Calculated properties

According to GFN1-xTB (tight binding), Al2AsP (P-4m2) has a cell volume per atom of 21.4 Å3/atom.
According to PBE+D3(BJ), cubic boron monoarsenide (#216) (+3% equibiaxial strain in (001)) has a cell volume per atom of 14.2 Å3/atom. As measured, unstrained BAs (F-43m) has a volume of 13.63 Å³/atom (diffraction).
At the optB88-vdW level, scandium monosulphide (ScS) (#194) shows a cell volume per atom of 18.2 Å3/atom. In experiments on ScS (Fm-3m), the volume is 17.23 Å³/atom (diffraction).
At the GFN1-xTB (tight binding) level, w-boron nitride (+1.6% equibiaxial strain in (11-20)) shows a cell volume per atom of 6.1 Å3/atom. Experiment gives unstrained BN (F-43m) a volume of 5.91 Å³/atom (diffraction).
According to AM05, rock-salt ScSb (Fm-3m) has a cell volume per atom of 24.4 Å3/atom. In experiments on it, the volume is 25.14 Å³/atom (diffraction).
According to DFT-LDA, B2 MgY has a cell volume per atom of 25.5 Å3/atom. Experimentally, MgY (Pm-3m) has a volume of 27.37 Å³/atom (diffraction).
According to r2SCAN meta-GGA, Ba (Im-3m) (at 1.5 GPa) has a cell volume per atom of 56.4 Å3/atom. Experiment gives Ba (Im-3m) at ambient pressure a volume of 63.44 Å³/atom (300 K, diffraction).
At the DFT (PBEsol) level, tetragonal rutile tin(IV) oxide (Pnnm starting model) shows a cell volume per atom of 12.2 Å3/atom. In the lab, it shows a volume of 11.91 Å³/atom (diffraction).